crystal  symmetry  system  functional  remark  result  measured
ordered AlSb0.5As0.5  #115  -  HSE06 with spin-orbit coupling  -  excess of the least direct gap over the band gap by HSE06 with spin-orbit coupling 0.00 eV; narrowing of HSE06's band gap by spin-orbit coupling 0.19 eV  -
Hg3TeO6  #148  temperature: 300  Boltzmann equation in PET-OMat, on a structure that the potential relaxed and DFT didn't  -  mean lattice thermal conductivity at 300 K by the Boltzmann equation in a learned potential 2.78 W/(m K); lattice thermal conductivity in its best direction at 300 K by the Boltzmann equation in a learned potential 3.09 W/(m K); lattice thermal conductivity in its worst direction at 300 K by the Boltzmann equation in a learned potential 2.14 W/(m K); ratio of the best direction's lattice thermal conductivity to the worst's at 300 K by the Boltzmann equation in a learned potential 1.45; mean lattice thermal conductivity with one isotope of each element at 300 K by the Boltzmann equation in a learned potential 2.79 W/(m K); mean width of the phonons, as a share of their frequency, at 300 K by the Boltzmann equation in a learned potential 2.09 %  -
Al2Ge3O9  #10  -  HSE06  -  calculated band gap 3.50 eV  -
HfAsTe  Immm  -  r²SCAN  -  formation energy -0.90 eV per atom  -
Ag2MgSiTe4  #121  temperature: 600, bands: hse06, carriers: holes, doping: 19  strained cells' levels (r2SCAN, without spin-orbit coupling)  -  holes' deformation potential 1.7 eV  -
Ni4GaGe3  Pmc21  -  r²SCAN  -  volume 13.2 Å³ per atom  -
Cs4Al2O4(O2)  C2/m  (40-1) surface  r²SCAN  -  surface energy 0.50 J/m²  -
Ga3N2O2F11  #12  -  r2SCAN+rVV10  -  density 3.54 g/cm³; energy above competing phases 35 meV/atom; cohesive energy 4.01 eV/atom  -
Ca3LaIr  #221  -  r2SCAN, from the optical spectrum  -  plasma energy of the free electrons 2.33 eV  -
Hf4TaReTe4  #65  -  r2SCAN+rVV10  -  bulk modulus 63 GPa  -
WMo2O6  #162  carriers: both  HSE06 with spin-orbit coupling where it matters, averaged at 300 K, over all directions  without spin-orbit coupling  mean hole mass in HSE06 2.06 mₑ  -
PdTe5  P-3m1  -  r2SCAN+rVV10  -  volume 27.9 Å³ per atom  -
calcite-type LuBO3  -  temperature: 300  Boltzmann equation in the hybrid HSE06  -  mean lattice thermal conductivity at 300 K by the Boltzmann equation in HSE06 9.55 W/(m K); lattice thermal conductivity in its worst direction at 300 K by the Boltzmann equation in HSE06 9.29 W/(m K); ratio of the best direction's lattice thermal conductivity to the worst's at 300 K by the Boltzmann equation in HSE06 1.08; mean width of the phonons, as a share of their frequency, at 300 K by the Boltzmann equation in HSE06 1.62 %; share of the lattice thermal conductivity that is tunnelling between modes at 300 K by the Boltzmann equation in HSE06 2.26 %  -
AuBe2  Fd-3m  wavelength: 633, thickness: 10  r2SCAN, for the best-conducting or the mean polarisation  above a zero of ε1 at 2.12 eV that is too damped to count  energy of the lowest plasmon for the best-conducting or the mean polarisation 18.10 eV  -
LiCuSb  #186  -  r²SCAN  -  formation energy -0.31 eV per atom  -
Ba5PdHf4O14  #83  -  r2SCAN+rVV10  -  bulk modulus 164 GPa  -
YAlB4  Cmmm  (001) surface  r²SCAN  -  surface energy 1.96 J/m²  -
Ba2CuWO6  #12  -  r2SCAN+U  -  volume 14.0 Å³ per atom  Ba2CuWO6 (I4/m): volume 13.37 Å³/atom (diffraction)
Th2CF2  P-3m1  -  r²SCAN  -  volume 17.1 Å³ per atom  -
CsHgSbTe3  #11  -  r²SCAN  -  shear modulus 10 GPa; Young's modulus 23 GPa  -
Ag6Sn3Ge3Si4P12  #8  -  r2SCAN+rVV10  -  density 5.10 g/cm³; energy above competing phases -1 meV/atom; cohesive energy 3.83 eV/atom  -
Y2Os3Ge5  #15  -  r²SCAN  -  magnetic moment 0.00 μB per atom  -
NaCoO2  #186  -  r2SCAN+U  -  density 5.04 g/cm³; energy above competing phases 24 meV/atom  -
NiO2  Pnnm  -  r2SCAN+U+rVV10  -  shear modulus 62 GPa; Young's modulus 163 GPa  -